Calculations on delafossite copper(I) gallium oxide (space group R-3m) with PBEsol, harmonic, on the crystal relaxed again in that (remark: without LO-TO splitting) yield a highest Γ-point phonon frequency of 705 cm⁻¹. Measurements on it find a highest zone-centre phonon of 729 cm⁻¹ (rhombohedral delafossite, Raman spectroscopy).
With SCAN, we obtain for CsCl-type caesium iodide (space group Pm-3m) (remark: without LO-TO splitting) a highest Γ-point phonon frequency of 59 cm⁻¹. Measurements on CsI (Pm-3m) find a highest zone-centre phonon of 63.71 cm⁻¹ (measured phonon dispersion).
Calculations on berndtite (stannic sulfide) (space group P-3m1) with vdW-DF3-opt2 (remark: without LO-TO splitting) yield a highest Γ-point phonon frequency of 328 cm⁻¹. Measurements on it find a highest zone-centre phonon of 339 cm⁻¹ (single crystal, room-temperature far-infrared reflectivity).
Calculations on wittichenite (BiCu3S3) with r2SCANh (remark: without LO-TO splitting) yield a highest Γ-point phonon frequency of 345 cm⁻¹. Experimentally, BiCu3S3 (P212121) has a highest zone-centre phonon of 331 cm⁻¹ (film, Raman).
With revPBE, we obtain for zinc-blende GaN (space group F-43m) (remark: without LO-TO splitting) a highest Γ-point phonon frequency of 507 cm⁻¹. In experiments on it, the highest zone-centre phonon is 552 cm⁻¹.
Calculations on orthorhombic aluminium tungstate with MS2 (remark: without LO-TO splitting) yield a highest Γ-point phonon frequency of 1058 cm⁻¹.
With rVV10, we obtain for cubic aluminium nitride (space group F-43m) (remark: without LO-TO splitting) a highest Γ-point phonon frequency of 631 cm⁻¹. In experiments on AlN (F-43m), the highest zone-centre phonon is 646 cm⁻¹ (film, infrared spectroscopic ellipsometry).
With HSE06, we obtain for CsCl-type TlI (space group Pm-3m) (remark: too near zero to be told from an imaginary frequency; without LO-TO splitting) a highest Γ-point phonon frequency of 17 cm⁻¹. In the lab, it shows a zone-centre TO phonon of 52 cm⁻¹ (CsCl type).
Calculations on orthorhombic Sb2Se3 (space group Pnma) with r2SCAN+rVV10, harmonic (remark: without LO-TO splitting) yield a highest Γ-point phonon frequency of 230 cm⁻¹. When it is measured, the highest zone-centre phonon is 213 cm⁻¹ (at 300 K, by Raman spectroscopy, on a single crystal).
Calculations on BN (space group F-43m) with revPBE (remark: without LO-TO splitting) yield a highest Γ-point phonon frequency of 1015 cm⁻¹. In the lab, it shows a highest zone-centre phonon of 1056 cm⁻¹ (zinc blende (cubic), Raman scattering).
With AM05, we obtain for fluorite-type strontium dichloride (space group Fm-3m) (remark: without LO-TO splitting) a highest Γ-point phonon frequency of 172 cm⁻¹.
Calculations on cubic indium(II) telluride (space group Fm-3m) with PET-MAD, harmonic, on a structure that the potential relaxed and DFT didn't (remark: without LO-TO splitting) yield a highest Γ-point phonon frequency of 80 cm⁻¹.
Calculations on zinc monoselenide with LDA (remark: without LO-TO splitting) yield a highest Γ-point phonon frequency of 218 cm⁻¹. As measured, it has a highest zone-centre phonon of 205 cm⁻¹ (zinc blende, powder, 300 K, Raman scattering).
With vdW-DF-cx, we obtain for Nb2AlC MAX phase (remark: without LO-TO splitting) a highest Γ-point phonon frequency of 649 cm⁻¹.
Calculations on B2 thallium monobromide with BLYP (remark: negative for an imaginary frequency, so the structure is unstable in this method; without LO-TO splitting) yield a highest Γ-point phonon frequency of -27 cm⁻¹. Experimentally, it has a zone-centre TO phonon of 43 cm⁻¹ (table mostly at 300 K).
With r2SCAN+rVV10, we obtain for monoclinic copper monoxide (space group C2/c) (remark: without LO-TO splitting) a highest Γ-point phonon frequency of 622 cm⁻¹. Experimentally, it has a highest zone-centre phonon of 633.5 cm⁻¹ (monoclinic tenorite, powder, in situ Raman).
With PBE0, we obtain for Ta2AlC MAX phase (space group P63/mmc) (remark: without LO-TO splitting) a highest Γ-point phonon frequency of 695 cm⁻¹.
Calculations on wurtzite beryllium monoxide (space group P63mc) with rev-vdW-DF2 (remark: without LO-TO splitting) yield a highest Γ-point phonon frequency of 875 cm⁻¹. In the lab, it shows a highest zone-centre phonon of 1097 cm⁻¹ (bromellite, Raman).
Calculations on tetragonal copper(II) metaarsenite (space group P42/mbc) with PBE (remark: without LO-TO splitting) yield a highest Γ-point phonon frequency of 734 cm⁻¹. In experiments on it, the highest zone-centre phonon is 806.4 cm⁻¹ (tetragonal trippkeite (schafarzikite type), 295 K, Raman spectroscopy).
Calculations on cubic cadmium difluoride with rVV10 (remark: without LO-TO splitting) yield a highest Γ-point phonon frequency of 300 cm⁻¹. When CdF2 (Fm-3m) is measured, the highest zone-centre phonon is 315 cm⁻¹ (300 K, Raman scattering).
Calculations on tetragonal bismuth(III) oxyiodide with r2SCAN+D4 (remark: without LO-TO splitting) yield a highest Γ-point phonon frequency of 449 cm⁻¹.
Calculations on chalcopyrite zinc tin diphosphide with PET-MAD, harmonic, on a structure that the potential relaxed and DFT didn't (remark: without LO-TO splitting) yield a highest Γ-point phonon frequency of 340 cm⁻¹.
With vdW-DF2, we obtain for 1T-titanium(IV) selenide (space group P-3m1) (remark: without LO-TO splitting) a highest Γ-point phonon frequency of 252 cm⁻¹.
Calculations on NdVO4 (space group I41/amd) with BLYP (remark: without LO-TO splitting) yield a highest Γ-point phonon frequency of 843 cm⁻¹. Measurements on it find a highest zone-centre phonon of 871 cm⁻¹ (zircon, single crystal, 298 K, A1g, highest Raman-active mode).
Calculations on rock-salt SrO (space group Fm-3m) with AM05 (remark: without LO-TO splitting) yield a highest Γ-point phonon frequency of 194 cm⁻¹. As measured, it has a highest zone-centre phonon of 224 cm⁻¹.
With PBE, we obtain for sulvanite (Cu3VS4) (remark: without LO-TO splitting) a highest Γ-point phonon frequency of 436 cm⁻¹.
Calculations on CuCrO2 (space group R-3m) with optB88-vdW (remark: without LO-TO splitting) yield a highest Γ-point phonon frequency of 661 cm⁻¹. When it is measured, the highest zone-centre phonon is 703 cm⁻¹ (3-layer polytype, powder, Raman).
Calculations on cubic europous fluoride with LDA (remark: without LO-TO splitting) yield a highest Γ-point phonon frequency of 299 cm⁻¹.
Calculations on corundum-type Mg4Ta2O9 with B3LYP (remark: without LO-TO splitting) yield a highest Γ-point phonon frequency of 816 cm⁻¹. In the lab, it shows a highest zone-centre phonon of 823 cm⁻¹ (powder, 84 K, Raman scattering).
Calculations on CaWO4 (space group I41/a) with vdW-DF3-opt2 (remark: without LO-TO splitting) yield a highest Γ-point phonon frequency of 900 cm⁻¹. When it is measured, the highest zone-centre phonon is 912 cm⁻¹ (scheelite, quoted from earlier observation).
With r2SCAN+U, harmonic, we obtain for ilmenite-type nickel titanium trioxide (remark: without LO-TO splitting) a highest Γ-point phonon frequency of 706 cm⁻¹. In the lab, it shows a highest zone-centre phonon of 705 cm⁻¹ (powder, Raman spectroscopy).
With r²SCAN, we obtain for monoclinic lithium trivanadate (space group P21/m) (remark: without LO-TO splitting) a highest Γ-point phonon frequency of 1063 cm⁻¹.